crystal & symmetry & case & functional & remark & result & expt. \\
\hline
gamma-indium monoselenide & - & 2D form, 1 layer & PBE+D3(BJ) & - & computed band gap 1.62 eV & InSe (R3m): band gap = 1.55 eV (nanostructure, 4 layers, 300 K, Photoluminescence) \\
full-Heusler TaFe$_2$Al & - & substitutional Au on the Fe site, 1 in 16 & revTPSS & doubtful: the moment doesn't fit the electron count, so bands are partly filled on this k-mesh & computed gap between filled and empty levels 0.000 eV & - \\
GeBi$_2$Te$_4$ & R3m, #160 & 2D form, 2 layers & LDA & doubtful & work function 5.55 eV & - \\
Co$_4$GeSi$_3$ & R3, #146 & neutral N interstitial defect, 32-atom cell, from the pure elements & LDA & doubtful: it includes the strain energy of another functional's geometry & formation energy 1.50 eV & - \\
Sn2SeTe & R-3m & neutral Se vacancy, 28-atom cell, from the pure elements & GGA-PBE & doubtful: it includes the strain energy of another functional's geometry & formation energy 1.57 eV & - \\
Ag$_2$GaSn & P-6m2, #187 & (11-20) surface plane, 8.1 Å film & GGA-PBE & doubtful & density of states within about 0.2 eV of the Fermi level 0.422 states/eV per atom & - \\
fluorite-type strontium chloride & - & substitutional Hg on the Sr site, 1 in 16 & GGA-PBEsol & - & substitution energy 6.35 eV & - \\
BaCdSbF & P4/nmm & (100) surface, 9.3 Å film & HSE06@PBE & - & electron affinity 2.19 eV & - \\